According to OFR2, Ru5CoNi2 (I4/mmm) (pressurized to 16 GPa) has a density of states within about 0.2 eV of the Fermi energy of 1.029 states/eV per atom, a spin polarisation in the vicinity of the Fermi level of 0.89 % and a largest on-site spin moment of 1.204 μB.

At the PET-OMAD-S+D3(BJ) (machine-learned potential) level, InSbSeTe2 (R3m) (remark: without LO-TO splitting) shows a highest phonon wavenumber at q = 0 (without LO–TO splitting) of 177 cm^-1.

At the PET-OMat-S (machine-learned potential) level, Cr2NbWN4 (P3m1) shows an atomic volume of 11.6 A^3/atom.

According to AM05, Cu6GaSb (Pmm2) (remark: without LO-TO splitting) has a highest phonon wavenumber at q = 0 (without LO–TO splitting) of 243 cm^-1.

According to r²SCAN, B19 TiAu (pressurized to 2.5 GPa) has a density of states within about 0.2 eV of the Fermi energy of 0.679 states/eV per atom, an average Fermi velocity of 3.858 10⁵ m/s, a spin polarisation in the vicinity of the Fermi level of 23.34 % and a largest on-site spin moment of 0.866 μB. Measurements on TiAu (orthorhombic Pmma) at ambient pressure find an ordered moment of 0.15 μB (for Ti, neutron diffraction).

According to LDA, ordered Mg0.5Cd0.5S (P3m1) (in the MgZnS2 lattice) has a directional harmonic mean hole mass ⟨1/m_h*⟩⁻¹ of 0.508 mₑ.

At the r²SCAN level, Y2HfO5 (Cmcm) (ε_biax = +2.4% in the (001) plane) shows a lattice parameter a of 4.183 Å, a b lattice parameter of 11.44 Å, a unit cell dimension c of 10.65 Å, a calculated density of 5.686 g cm⁻³, a ⟨d_NN⟩ of 2.129 Å and a distance from hafnium to the closest atom in its first coordination shell of 2.021 Å.

At the r²SCAN level, FeSnPb (Ima2) (↑↓↑↓ spin stacking of (100) planes) shows a net spin moment of 0.00 μ_B/atom.

At the r²SCAN level, Ge2Sn3ZnO6 (P4mm) shows an electron effective mass of 0.39 mₑ.

According to r²SCAN, CrFe2Rh (I4/mmm) (remark: doubtful) has a single-crystal elastic constant C12 of 148.9 GPa, a single-crystal elastic constant C13 of 127.7 GPa, a single-crystal elastic constant C33 of 237.7 GPa, a single-crystal elastic constant C44 of 107.4 GPa, a largest on-site spin moment of 3.255 μB and a Poisson's ratio (Voigt–Reuss–Hill average) of 0.301.

According to r²SCAN, HfV2N3 (P21/m) has a ΔH_f of -1.41 eV/atom.

According to LDA, FeC4O4 (Ibam) (remark: doubtful) has a directional harmonic mean hole mass ⟨1/m_h*⟩⁻¹ of 3.746 mₑ.